r²SCAN+rVV10 predicts that PbSnBr₂ (R3̄m, No. 166) has a magnetization M of 0.0 μB/atom.
r2SCAN gives WPt (P4/mmm, No. 123) a magnetization M of 0.0 μB/atom.
r2SCAN gives MnFeAl₂ (P4/mmm, No. 123) a magnetization M of 0.2 μB/atom. In experiments on MnFeAl2 (alloy, Pm-3m), the saturation moment per atom is 0.4725 μB (5 K, vibrating sample magnetometry).
r²SCAN+rVV10 gives GaAlSiO₄ (P6₃, No. 173) a magnetization M of 0.0 μB/atom.
r²SCAN+rVV10 gives delafossite copper gallium oxide a magnetization M of 0.0 μB/atom.
PBE predicts that Sc₂RuIn (Fm3̄m, No. 225) has a magnetization M of 0.0 μB/atom.
r2SCAN predicts that Mn₂AuH (I4̄m2, No. 119) has a magnetization M of 0.0 μB/atom.
r²SCAN+rVV10 predicts that Be7P2Se4 (P63/mmc) has a magnetization M of 0.0 μB/atom.
r2SCAN predicts that Ti₂BSb (P6₃/mmc, No. 194) has a magnetization M of 0.0 μB/atom.
r²SCAN+rVV10 gives Pt2HgTe (P-6m2) a magnetization M of 0.0 μB/atom.
r2SCAN gives YbAc2S4 (I-42d) a magnetization M of 0.0 μB/atom.
r2SCAN predicts that LiBaBr₃ (Ama2, No. 40) has a magnetization M of 0.0 μB/atom.
r2SCAN predicts that PdIn₂Te₃ (R3̄m, No. 166) has a magnetization M of 0.0 μB/atom.
r2SCAN gives Li4UO5 (I4/m) a magnetization M of 0.0 μB/atom.
r2SCAN predicts that metaboric acid (HBO₂) (R3, No. 146) has a magnetization M of 0.0 μB/atom.
PBEsol predicts that RhPdCuGa (F4̄3m, No. 216) has a magnetization M of 0.0 μB/atom.
HSE06 gives alpha-lithium aluminum oxide (R3̄m, No. 166) a magnetization M of 0.0 μB/atom.
r2SCAN gives Tb2Mg3Si3O12 (I41/acd) (remark: 4f moments left out) a magnetization M of 0.0 μB/atom.
r2SCAN predicts that thortveitite-type magnesium pyroarsenate has a magnetization M of 0.0 μB/atom.
r²SCAN+rVV10 gives lanthanum monoiodide (LaI) (Fm3̄m, No. 225) a magnetization M of 0.0 μB/atom.
r²SCAN+rVV10 gives LiScO2 (I41/amd) a magnetization M of 0.0 μB/atom.
r2SCAN gives CsCd₂Sb₂ (I4/mmm, No. 139) a magnetization M of 0.0 μB/atom.
r²SCAN+rVV10 gives RbTlS2 (I4/mcm) a magnetization M of 0.0 μB/atom.
r2SCAN gives Na₂AgCd₅ (I4/mmm, No. 139) a magnetization M of 0.0 μB/atom.